Simulation summary

Task: estimate the HSE06 result for TlCuSe (P4/nmm).
Answer: computed band gap 0.54 eV
Measurements on TlCuSe (P4/nmm) find a band gap of 0.56 eV (polycrystal, doped, Arrhenius fit of Hall carrier density).

Task: estimate the r2SCAN+D4 result for zinc metaborate (ZnB2O4) (C2, monoclinic).
Answer: computed band gap 4.65 eV

Q: What does HSE06 give for WSI<sub>4</sub> (I4, No. 79)?
A: The computed band gap is 1.25 eV.

Task: estimate the HSE06 result for AgBTe<sub>2</sub> (I-42d, No. 122).
Answer: computed band gap 1.82 eV